First-principles data

CuF6Ta (#132) by DFT (PBEsol) -> bulk modulus K 50 GPa
Ce2Ir3PdSi4 (#115) by PBEsol+U -> magnetization M 0.08 μB/atom
B1 indium monoarsenide by DFT-LDA -> atomic volume 22.1 Å³ per atom; vs experimental value: InAs (F-43m): volume 27.79 Å³/atom (diffraction)
NbO8Ta2Ti (#21) by SevenNet-l3i5 (machine-learned potential) -> atomic volume 12.7 Å³ per atom